DFT results

formula & symmetry & system & measured & theory & computed direct gap E$_g$,dir [eV] \\
\hline
monoclinic MgCd$_2$O$_3$ & Cc & - & - & evGW0@r2SCAN & 1.906 \\
orthorhombic gallium arsenate(110) slab & C222$_1$ & 10.0 Å film & - & r2SCAN meta-GGA & 3.732 \\
In2GeS & I-42d & (110) surface, 8.5 Å film & - & sX-LDA & 1.054 \\
orthorhombic ZnGeN2 & Pna21 & (010) surface, 9.6 Å film & bulk ZnGeN2 (beta-NaFeO2-type orthorhombic, Pna21): band gap = 3.4 eV (powder, UV-vis diffuse reflectance) & LAK & 2.163 \\
Al2B4N5P & R3 & sheet, 1 layer & - & HSE06+D3 & 2.897 \\
ceria (CeO$_2$) & Fm$\bar{3}$m & (111) slab, 12.5 Å film & bulk CeO2 (fluorite, Fm-3m): smallest direct gap = 3.37 eV (powder, diffuse reflectance) & optB88-vdW & 1.301 \\
tetragonal Rb$_3$Cd$_2$Cl$_7$ & I4/mmm & - & - & HISS+SOC & 5.093 \\
orthorhombic Sr$_2$BeP$_2$(100) slab & Cmc2$_1$ & 7.9 Å film & - & HSEsol+SOC & 1.506 \\
rhombohedral ordered Mg$_{0.25}$Cd$_{0.5}$Zn$_{0.25}$S(11$\bar{2}$0) slab & R3m & 8.0 Å film & - & HISS & 3.626 \\
orthorhombic ordered In$_{0.8}$Al$_{0.2}$P$_{0.2}$Sb$_{0.8}$(100) slab & Imm2 & 6.7 Å film & - & HISS & 1.141 \\
rhombohedral Ta$_2$W$_2$O$_{11}$ & R$\bar{3}$m & - & - & HISS & 5.099 \\
orthorhombic KBa$_2$BiO$_5$(100) slab & Immm & 8.6 Å film & - & r2SCAN+rVV10 & 1.765 \\